{"compound": "Ge7C", "space_group": "R3", "method": "GFN1-xTB (tight binding)", "DOS within ~0.2 eV of EF [states/eV per atom]": 0.174, "G_VRH [GPa]": 34.13, "Young's modulus (Voigt–Reuss–Hill average) [GPa]": 88.58, "elastic stiffness coefficient c11 [GPa]": 122.1, "elastic stiffness coefficient c12 [GPa]": 51.52, "elastic stiffness coefficient c13 [GPa]": 49.57}
{"compound": "sodium bismuth sulfide (NaBiS2)", "space_group": "No. 166", "system": "biaxially strained by -0.8% in the (0001) plane", "method": "PBEsol", "remark": "without LO-TO splitting", "highest phonon wavenumber at q = 0 (without LO–TO splitting) [cm-1]": 257}
{"compound": "wurtzite aluminum arsenide", "observed": "AlAs (F-43m): Poisson's ratio = 0.27, longitudinal speed of sound = 5.7 km/s (approximate, derived from GaAs/AlAs superlattice line frequencies with elastic model, along growth axis, Raman folded acoustic phonons), Debye temperature = 416 K (single crystal); AlAs (zincblende, F-43m): Vickers hardness = 5 GPa", "method": "GFN1-xTB (tight binding)", "elastic stiffness coefficient c44 [GPa]": 21.98, "ν_VRH": 0.320, "empirical-model Hv [GPa]": 4.139, "longitudinal sound velocity vl (polycrystalline) [km/s]": 5.151, "vt (polycrystal) [km/s]": 2.651, "Debye temperature from elastic wave velocities [K]": 316.9}
{"compound": "KNaSe", "space_group": "P4/nmm", "observed": "KNaSe (Pnma): volume = 28.00 Å³/atom (diffraction)", "method": "PBEsol", "mean atomic volume [Å³/atom]": 31}
{"compound": "Ge3TiO8", "space_group": "P2/m", "method": "CHGNet 0.3.0+D3(BJ) (machine-learned potential)", "mean atomic volume [Å³/atom]": 10}
{"compound": "FeCoNi2", "space_group": "No. 25", "system": "biaxially strained by +0.8% in the (010) plane", "method": "WC", "net spin moment [μB per atom]": 1.4}
{"compound": "Sn5Ge3Si2", "space_group": "No. 8", "method": "PBE", "mean atomic volume [Å³/atom]": 29}
{"compound": "ScAlO3", "space_group": "R-3c", "system": "at 5 GPa", "method": "PBEsol0", "calculated bandgap energy [eV]": 6.6}
{"compound": "Al2PAs", "space_group": "No. 8", "system": "+1.6% biaxial strain parallel to (001), zero out-of-plane strain", "method": "HSE06@PBE", "calculated bandgap energy [eV]": 2.2}
{"compound": "ScSbSe2Te", "space_group": "No. 160", "method": "SevenNet-0+D3(BJ) (machine-learned potential)", "lowest zone-center optical phonon frequency (negative if imaginary) [cm-1]": 48.86}
{"compound": "Mo3Sb2", "space_group": "No. 166", "method": "MACE-MPA-0 (machine-learned potential)", "bulk modulus [GPa]": 94}
{"compound": "CoAl7", "space_group": "No. 47", "method": "LDA", "DOS within ~0.2 eV of EF [states/eV per atom]": 0.340}